Calculations on orthorhombic BiBa₄SbO₈ in Cmmm, #65 with r2SCAN+D3(BJ) yield a formation energy of -2.46 eV per atom. Calculations on defect chalcopyrite CdGa2Se4 in I-4 (on the lattice of MnGa2Se4) with DFT-r2SCAN yield a computed smallest direct gap of 1.975 eV. When unstrained CdGa2Se4 (I-4) is measured, the smallest direct gap is 2.43 eV (direct, optical absorption). With DFT-r2SCAN, we obtain for trigonal In₆P₃NSb₂ in P3m1, #156 a lowest optical phonon at the zone centre (negative if imaginary) of 25.32 cm⁻¹. With DFT-PBEsol, we obtain for cubic CaNaP in F4̄3m, #216 a bulk modulus of 40 GPa. With DFT-PBEsol, we obtain for YPtAu2 in I4/mmm a lowest optical phonon at the zone centre (negative if imaginary) of 77.91 cm⁻¹. Calculations on corundum-type V₂O₃ (+1.6% uniaxial deformation along [0001]) with DFT-r2SCAN yield a lowest optical phonon at the zone centre (negative if imaginary) of 179.0 cm⁻¹. With PET-MAD-S 1.6 (machine-learned potential), we obtain for trigonal MoTi₅C₃N₃ in P3m1, #156 a shear modulus (Hill average) of 161.3 GPa, a Young's modulus (Hill average) of 403.8 GPa, an elastic constant C11 of 471.7 GPa, an elastic constant C12 of 159.6 GPa, an elastic constant C13 of 177.1 GPa and an elastic constant C33 of 467.1 GPa. Calculations on Si-III (biaxial ε∥ = +1.5%, (110) plane) with DFT-r2SCAN (remark: doubtful: differences from other cells or methods may come from unequal k-meshes, smearings or other settings; without LO-TO splitting) yield a highest zone-center phonon frequency of 447 cm⁻¹. Experiment gives unstrained Si (diamond, Fd-3m) a highest zone-centre phonon of 521 cm⁻¹ (Raman scattering). Calculations on monoclinic CdAg₂GeSe₂Te₂ in C2, #5 (-0.5% uniaxial deformation along [010]) with DFT-r2SCAN yield a longest distance from Te to its first shell of neighbours of 2.855 Å and a mean transverse strain of 0.208 %. With GFN1-xTB (tight binding), we obtain for tetragonal GeSi₇ in P4̄m2, #115 (uniaxial ε_[001] = -4.5%, ε⊥ = 0) a computed band gap of 0.18 eV. With DFT-r2SCAN, we obtain for monoclinic Lu₃YSb₂Te₂ in Cm, #8 a density of states within about 0.2 eV of the Fermi level of 0.397 states/eV per atom. With DFT-r2SCAN, we obtain for Ta2NbWRu2 in Cmmm (-3% uniaxial strain along [001]) a lowest optical phonon at the zone centre (negative if imaginary) of 101.0 cm⁻¹. With DFT-r2SCAN, we obtain for monoclinic Hg₃K₆O in C2/m, #12 (external pressure of 1 GPa) a change in volume of -7.751 %. With DFT (LDA), we obtain for PbSnSSe in Cm a bulk modulus of 39 GPa. With DFT-PBEsol, we obtain for InAl3P3As in Pmm2 (at 4.5 GPa) a volume of 21.1 Å³ per atom. With evGW0@r2SCAN, we obtain for tetragonal TaHfScO₆ in P4₂nm, #102 a computed smallest direct gap of 5.600 eV. Calculations on rhombohedral YFrSe₂ in R3̄m, #166 with DFT-PBEsol yield a computed band gap of 1.65 eV. Calculations on tetragonal ZnFe₆Si in P4/mmm, #123 with DFT-PBEsol yield a density of states within about 0.2 eV of the Fermi level of 0.835 states/eV per atom, a spin polarisation near the Fermi level of -23.87 %, a shear modulus (Hill average) of 78.13 GPa, a Young's modulus (Hill average) of 207.9 GPa, an elastic constant C11 of 367.2 GPa and an elastic constant C12 of 43.43 GPa. Calculations on Ta4AlGa3B4 in Cm with SG4 yield a volume of 12.4 Å³ per atom. Calculations on rhombohedral BiRbS₂ in R3m, #160 with DFT-PBEsol yield a computed band gap of 1.28 eV. In experiments on BiRbS2 (R-3m), the band gap is 1.36 eV (300 K, thermal gap). With r2SCAN+D3(BJ), we obtain for tetragonal TaAsO₅ in P4/nmm, #129 (remark: doubtful: it includes the strain energy of another functional's geometry) a formation energy of -2.22 eV per atom. Calculations on cubic PdOsAs in F4̄3m, #216 with DFT-r2SCAN yield a formation energy of 0.13 eV per atom. With vdW-DF-C09, we obtain for β-GaS in P63/mmc (+2.25% uniaxial strain along [0001]) a volume of 21.9 Å³ per atom. Measurements on unstrained GaS (P63/mmc) find a volume of 21.57 Å³/atom (diffraction). Calculations on orthorhombic Au₂Nb₅Ta₃ in Amm2, #38 (external pressure of 2 GPa) with DFT-r2SCAN yield a lowest optical phonon at the zone centre (negative if imaginary) of 42.21 cm⁻¹.